{"compound": "Bi6NpO12", "space_group": "R-3, #148", "system": "(11-20) face", "method": "r2SCAN meta-GGA", "E_ads(NH3) on a metal or metalloid ion [eV]": -0.46}
{"compound": "Bi31MnO32Se16", "space_group": "P4mm, #99", "system": "(001) face", "method": "r2SCAN meta-GGA", "surface energy per unit area [J m-2]": 0.50}
{"compound": "kyawthuite (BiSbO4)", "space_group": "C2/c", "system": "neutral O vacancy", "method": "r2SCAN with the RPA's correction", "O vacancy formation energy with RPA correction [eV]": 3.62}
{"compound": "YNi4P2", "space_group": "P42/mnm, #136", "system": "(100) face", "method": "r2SCAN meta-GGA", "remark": "on (100), N next to Y, H to Ni and Y", "r2SCAN activation energy for dissociation of adsorbed NH3 [eV]": 0.76, "DFT-r2SCAN transition-state energy for bond cleavage in NH3 [eV]": -0.397, "energy of dissociatively adsorbed NH3 with adjacent fragments, using the r²SCAN functional [eV]": -0.92}
{"compound": "rock-salt SrTe", "space_group": "Fm-3m", "method": "G0W0 with spin-orbit coupling", "calculated band-gap energy [eV]": 3.08, "measured": "smallest direct gap 3.6 eV (optical spectroscopy)"}
{"compound": "CaHfN2", "space_group": "R-3m, #166", "method": "r2SCAN meta-GGA", "volume [A^3/atom]": 13.0}
{"compound": "Pb3SnTe4", "space_group": "P4/mmm, #123", "system": "Mn interstitial", "method": "r2SCAN+rVV10", "single-atom manganese binding energy in the host [eV]": -1.27, "relaxation volume Ω_rel of an interstitial manganese atom [Å^3]": 19.5, "difference in total cell magnetic moment (with minus without one interstitial Mn atom) [μ_B]": 3.5}
{"compound": "Mg2CdSeS2", "space_group": "Cmc21, #36", "system": "Cl interstitial", "method": "the study of a defect (r2SCAN+rVV10, against HSE06's band edges)", "E_f(defect) at E_F = (E_V + E_C)/2 for the most favorable chemical potentials [eV]": 1.88, "interstitial E_f at E_F = E_g/2 (elemental chemical potential) [eV]": 0.18}
{"compound": "HgZn7Sn8As16", "space_group": "I-4", "system": "(100) surface", "method": "r2SCAN meta-GGA", "surface energy per unit area [J m-2]": 0.64}
{"compound": "Sr7Cu8ZnO16", "space_group": "Fmm2, #42", "method": "r2SCAN+U", "volumetric mass density [g cm⁻³]": 5.77}
{"compound": "liberite (lithium beryllium silicate)", "system": "neutral Si vacancy defect, Si-rich", "method": "r2SCAN meta-GGA", "energy of formation [eV]": 13.97}
{"compound": "AcGaO3", "space_group": "Pm-3m", "method": "derived from HSE06, and from the study of self-trapping (r2SCAN, with the carrier's self-interaction removed), with any spin-orbit correction", "calculated bandgap with any SOC correction, minus the depth of the hole polaron level [eV]": 3.66}
{"compound": "orthorhombic bismuth metasilicate", "space_group": "Cmc21, #36", "method": "r2SCAN+rVV10", "volume [A^3/atom]": 13.7}
{"compound": "Ca2Ni6P3", "space_group": "P-62m, #189", "method": "r2SCAN meta-GGA", "compression modulus [GPa]": 130}
{"compound": "MgGa", "space_group": "I41/a, #88", "system": "(100) face", "method": "the study of adsorption in HSE06 (starting from r2SCAN's structures)", "E_ad of Cl using HSE06 [eV]": -1.742}
{"compound": "YRh16Pt7", "space_group": "Cm, #8", "method": "r2SCAN meta-GGA", "volumetric mass density [g cm⁻³]": 14.72, "decomposition energy (negative if stable) [meV per atom]": 105, "cohesion energy [eV per atom]": 5.54, "density of states at the Fermi level [per eV per atom]": 1.41}